DFT results

LuScAsP (space group I4̄m2) | PET-MAD-S 1.6 (machine-learned potential) | volume: 20.8 Å³ per atom
TaTiAl₈ (space group P2/m) | CHGNet 0.3.0 (machine-learned potential) | volume: 16.6 Å³ per atom
alpha-PbF2 (space group Pnma) | MACE-MPA-0 (machine-learned potential) | volume: 16.9 Å³ per atom; vs expt.: volume 16.01 Å³/atom (diffraction)
hafnium titanate (HfTiO₄) (space group P2/c) | PET-MAD-S 1.6 (machine-learned potential) | volume: 12.7 Å³ per atom
cubic perovskite potassium zinc fluoride | vdW-DF-C09 | volume: 13.4 Å³ per atom; vs expt.: volume 13.29 Å³/atom (diffraction)
YAl₃O₆ (space group Cm) | DFT (r2SCAN) | volume: 11.0 Å³ per atom
Mo₄Se₇S (space group R3m) | MACE-MPA-0+D3(BJ) (machine-learned potential) | volume: 19.8 Å³ per atom
Sc₃AlInN₅ (space group Imm2) | DFT (LDA) | volume: 10.7 Å³ per atom